Calculated properties

crystal  space group  system  method  remark  volume [Å^3/atom]  measured
Nb2MoIr3Co6  Pmmm  +2.4% biaxial strain in the (001) plane  DFT (r2SCAN)  doubtful  13  -
C6H12N2O8  P-1  at 6 GPa  HSE06+D3  -  7  C6H12N2O8 (P-1) at ambient pressure: volume 8.99 Å³/atom (120 K, diffraction)
Bi3La6PSe2  C2/m  -  DFT (r2SCAN)  -  32  -
CsRbLi2GeO4  P-1  -  DFT (r2SCAN)  -  16  -
In2NiYb  Cmcm  -  DFT (r2SCAN)  -  21  volume 21.08 Å³/atom (diffraction)
Al5LiIr6  Cmmm  +1% uniaxial strain along [001]  DFT (r2SCAN)  -  13  -
Ag2Fe  Pnma  -  MACE-MPA-0 (machine-learned potential)  -  16  -
Ti2ZnTe4  C2/m  -  N12  -  23  -
W2Ta5  C2/m  -  vdW-DF3-opt2  -  17  -
Ga2AuAgLa  P4/nmm  -  optPBE-vdW  -  22  -
triclinic silver dimolybdate  -  -1% biaxial strain in the (100) plane  DFT (r2SCAN)  -  13  unstrained Ag2Mo2O7 (P-1): volume 13.37 Å³/atom (diffraction)
TiScNa2O4  P2/m  -  DFT (r2SCAN)  -  11  -
HI3  P21/m  at 3 GPa  rev-vdW-DF2  -  30  -
Ta2Hf2S5Se3  P3m1  at 3 GPa  r2SCAN+D3(BJ)  -  20  -
Al5Co4Pt  P4/m  -  DFT (r2SCAN)  doubtful  12  -
Pd2Ti  I4/mmm  at 5 GPa  AM05  -  14  -
AlZnNi4Ti2  P-3m1  -  DFT-PBEsol  -  13  -
SrSb4O6Br2  I4/mmm  -0.75% biaxial strain in the (001) plane  SevenNet-l3i5+D3(BJ) (machine-learned potential)  -  17  -
CoSrF6  R-3m  -  PET-OMat-S (machine-learned potential)  -  13  -
WZr2Ge6  C222  -  hybrid DFT (HSE06)  -  17  -
BiLaTe  P4/nmm  -  rVV10  -  34  -
silicon tetrachloride  C2/c  -  rev-vdW-DF2  doubtful: two programs disagree under rev-vdW-DF2  27  -
Heusler AlFe2V  -  +1% biaxial strain in the (001) plane  DFT (r2SCAN)  -  11  -
Ni3CoTi4Si4  Pm  -3% uniaxial strain along [010]  PET-OMat-S (machine-learned potential)  -  13  -